Formula	Space group	System	observed	Method	Remark	Electronic permittivity
GdAlO₃ perovskite	-	-	-	LDA	-	4.58
rock-salt KCl	Fm3̄m, cubic	-	electronic permittivity = 2.221 (at 589 nm, at sodium D line, not extrapolated to infinite wavelength)	r2SCAN+D3	-	2.27
scheelite-type BaMoO4	I41/a	-	-	revPBE	-	3.36
rock-salt SrS	Fm3̄m, cubic	-	electronic permittivity = 4.36 (rock-salt)	revPBE+D3	-	4.64
AlSb	F-43m	-	electronic permittivity = 10.2 (optical dielectric constant)	HSE06+D3	-	9.78
rock-salt KBr	-	-	electronic permittivity = 2.34	r2SCANh	-	2.41
bismuthinite (Bi2S3)	Pnma	on the r2SCAN+rVV10 structure	electronic permittivity = 10.9 (orthorhombic)	r2SCAN with spin-orbit coupling	by independent particles and with the shift to HSE06's gap	13.1
chalcopyrite CdGeP₂	-	at the r2SCAN geometry	electronic permittivity = 9.85 (chalcopyrite)	PBEsol	on the structure from r²SCAN	12.9
ZrSiO₄	I4₁/amd, tetragonal	-	electronic permittivity = 3.84 (zircon, at optical frequencies, approximate)	B3LYP	-	3.68
α-BiTaO₄	-	-	-	B3LYP	-	4.89
Ba₂ZnSi₂O₇	C2/c, monoclinic	-	-	PBE	-	3.15
Li₂SO₄·H₂O	P2₁, monoclinic	-	-	PBE+D3	-	2.29
wurtzite BeO	P6₃mc, hexagonal	-	electronic permittivity = 2.95 (square of refractive index)	PBE0	-	2.93
ScF₃	Pm3̄m, cubic	at the r2SCAN geometry	-	r2SCAN with independent particles and r2SCAN's gap	-	2.15
rock-salt SrO	Fm3̄m, cubic	crystal structure from r2SCAN with D4 dispersion	electronic permittivity = 3.31 (square of refractive index)	r²SCAN	-	3.52
bixbyite In₂O₃	Ia3̄, cubic	-	electronic permittivity = 4.5	PBE	-	5.01
rock-salt RbBr	-	-	electronic permittivity = 2.34 (NaCl type)	revPBE	-	2.32
aragonite CaCO₃	-	-	CaCO3 (calcite, R-3c): electronic permittivity = 2.182 (along c, extrapolated from visible refractive index, refractive index dispersion)	BLYP	-	2.80
KVO3	Pbcm	-	-	r²SCAN	-	3.14
cubic BaF₂	-	-	electronic permittivity = 2.1	PBE	-	2.34
CsCl-type CsBr	Pm-3m	on the r2SCAN+rVV10 structure	electronic permittivity = 2.83 (low temperature)	r²SCAN	-	2.95
copper metaborate CuB₂O₄	-	-	-	LDA	-	6.07
fluorite CdF2	Fm-3m	on the r2SCAN+D4 structure	electronic permittivity = 2.4 (fluorite, 80 K)	r²SCAN	-	2.65
wurtzite GaN	P6₃mc, hexagonal	-	electronic permittivity = 5.35 (hexagonal, 298 K)	B3LYP	-	5.19
2H-SnS2	P-3m1	-	electronic permittivity = 5.7 (along c, infrared reflectivity)	HSE06+D3	-	6.80
Al₂Mo₃O₁₂	P2₁/c, monoclinic	-	-	PBE	-	3.12
monazite NdPO₄	-	-	-	PBE	-	3.50
fluorite-type SrCl2	Fm-3m	on the r2SCAN+rVV10 structure	electronic permittivity = 2.72 (fluorite, low temperature)	PBEsol	on the structure from r²SCAN+rVV10	2.99
C	Fd-3m	-	electronic permittivity = 5.67 (diamond, square of refractive index, optical refractive index)	BLYP	-	5.77
perovskite KMgF₃	Pm3̄m, cubic	structure relaxed with r2SCAN+rVV10	electronic permittivity = 1.85 (single crystal, infrared reflectivity at room temperature)	r²SCAN	-	2.03
tetragonal scheelite BiVO₄	I4₁/a, tetragonal	-	-	PBE	-	6.95
chalcopyrite CdSiAs₂	-	-	electronic permittivity = 11.6 (in the basal plane)	HSEsol	-	10.7